crystal	symmetry	method	a-axis length [Å]	b [Å]	lattice constant c [Å]	lab value
DyFeO3	Pnma	r2SCAN+D3	5.588	7.563	5.241	a = 5.304, b = 5.598, c = 7.624 Å (orthorhombic perovskite, powder, 300 K, Pbnm setting, x-ray diffraction, on the paper's own axes)
K3Cu3Th2S7	Cmcm	r2SCANh	4.063	14.163	24.705	-